DFT results

We ran r2SCAN on V in Im-3m (external pressure of 6 GPa) and found that its V/N is 13 Å³ per atom. Experiment gives V (Im-3m) at ambient pressure a volume of 13.88 Å³/atom (diffraction).

When ordered GaP0.25As0.75 in Amm2 is calculated with GFN1-xTB (tight binding), the V/N is 24 Å³ per atom.

When rhombohedral perovskite KNbO3 (uniaxial strain ε = +1% along [0001]) is calculated with PBE, the min. optical phonon freq. at Γ (imag. as negative) is 168.7 cm^-1 and the relative permittivity εr (electronic contribution, averaged over directions) is 5.048. In the lab, unstrained KNbO3 (Amm2) shows an electronic permittivity of 4.5 (single crystal, at 1060 nm, square of refractive index at 1.06 um).

We ran optB86b-vdW on TiNiCd in P-62m and found that its density of states within about 0.2 eV of the Fermi energy is 1.063 states/eV per atom.

When SrBaNb2O6 in Fm-3m is calculated with PBE, the mass per unit volume is 6.145 g/cc, the average nearest-neighbor distance is 2.215 Å, the unit-cell parameter a is 8.182 Å and the ⟨dNN⟩ (Nb site, 6-fold coordination) is 2.046 Å.

We ran optB88-vdW on β-Li3AsO4 (+2.4% [001] uniaxial strain, lateral dimensions fixed) and found that its me* is 0.62 m_0.

When SrAl2ZrO6 in R32 (external pressure of 12 GPa) is calculated with CHGNet 0.3.0 (machine-learned potential), the V/N is 10 Å³ per atom.

We ran PBE on CdSnF6 in R-3 and found that its theoretical E_gap is 3.9 eV.

We ran PW91 on ordered Ge0.25Sn0.75O2 in Pmmm and found that its theoretical E_gap is 0.3 eV.

We ran r2SCAN+D3(BJ) on HfZrTi2Te8 in P2/m and found that its mass per unit volume is 6.687 g/cc, its average nearest-neighbor distance is 2.822 Å, its unit-cell parameter a is 6.708 Å, its length of lattice vector b is 3.881 Å, its c-axis lattice parameter is 13.22 Å and its β (conventional cell) is 90.04 degrees.

We ran PBEsol on ZrTaNb2N4 in R-3m (external pressure of 12 GPa) and found that its unit-cell parameter a is 3.089 Å, its c-axis lattice parameter is 30.25 Å, its mass per unit volume is 10.24 g/cc, its average nearest-neighbor distance is 2.168 Å, its d_min(N–first shell) is 2.146 Å and its longest N–neighbour distance in the first coordination sphere is 2.219 Å.

When Mg2SnGeO4 in Cm (uniaxial strain ε = -2% along [100]) is calculated with rev-vdW-DF2, the theoretical min. direct gap is 2.194 eV.

We ran PET-MAD-S 1.6+D3(BJ) (machine-learned potential) on HgMg3S2Se2 in Pmm2 and found that its min. optical phonon freq. at Γ (imag. as negative) is 33.26 cm^-1.

We ran MACE-MPA-0 (machine-learned potential) on Nb2C in P-3m1 (-0.5% (0001) biaxial strain) (remark: without LO-TO splitting) and found that its top zone-centre optical mode is 557 cm^-1.

We ran SCAN on MgS in F-43m and found that its theoretical min. direct gap is 4.174 eV.

We ran Tersoff (force field) on α-quartz SiO2 in P3221 (uniaxial strain ε = +2.4% along [0001]) and found that its V/N is 14 Å³ per atom. In experiments on unstrained SiO2 (P3221), the volume is 12.57 Å³/atom (diffraction).

When TaNiIn2 in I4/mmm is calculated with PBE, the density of states within about 0.2 eV of the Fermi energy is 1.352 states/eV per atom and the average electron speed at the Fermi level is 2.034 10⁵ m/s.

We ran BLYP on D022 HfAl3 in I4/mmm and found that its density of states within about 0.2 eV of the Fermi energy is 0.329 states/eV per atom and its average electron speed at the Fermi level is 6.472 10⁵ m/s.

When body-centered cubic Ag is calculated with SevenNet-l3i5 (machine-learned potential), the C11 is 78.25 GPa, the C12 is 89.55 GPa and the C44 is 43.86 GPa.

We ran PBEsol on Sr2HfSnO6 in P4/m and found that its V/N is 13 Å³ per atom.

We ran PBE+D4 on Li2MgSi2O6 in R-3 (remark: doubtful: it includes the strain energy of another functional's geometry) and found that its enthalpy of formation is -2.5 eV per atom.

We ran PBE0@PBE on Mg3N2O8 in P21/c and found that its theoretical min. direct gap is 7.965 eV.

We ran PET-MAD-S 1.6 (machine-learned potential) on ordered Hf1.5Zr0.5N in Amm2 and found that its enthalpy of formation is -1.4 eV per atom.

We ran AM05 on NaOH in R3m (+2.25% shear, axes [0001] and [11-20]) and found that its strain energy is 0.406 meV/atom and its shear stress τ is 0.568 GPa.

When AlPb in C2/m is calculated with EAM (force field), the V/N is 25 Å³ per atom.

We ran CHGNet 0.3.0 (machine-learned potential) on ZnFeNiO4 in Imma (-1% biaxial strain in the (100) plane) and found that its V/N is 11 Å³ per atom.

We ran PBE on CaSrHf2O6 in P4/mmm and found that its me* is 0.49 m_0.

When ZrVSi2 in P21/m is calculated with PBEsol, the mass per unit volume is 5.429 g/cc, the average nearest-neighbor distance is 2.495 Å, the unit-cell parameter a is 5.056 Å, the length of lattice vector b is 3.683 Å, the c-axis lattice parameter is 6.524 Å and the β (conventional cell) is 93.06 degrees.

We ran PBEsol on Sr2NCl in R-3m (remark: without LO-TO splitting) and found that its top zone-centre optical mode is 388 cm^-1.

When PdAu2Al2Sb in P-4m2 is calculated with LDA, the density of states within about 0.2 eV of the Fermi energy is 0.312 states/eV per atom.

When Ca2SnPbO6 in Fm-3m is calculated with PBE, the theoretical E_gap is 0.0 eV.

We ran PBE on Ba2TiTaO6 in P4/mmm (uniaxial strain ε = +0.8% along [001]) and found that its theoretical E_gap is 0.0 eV.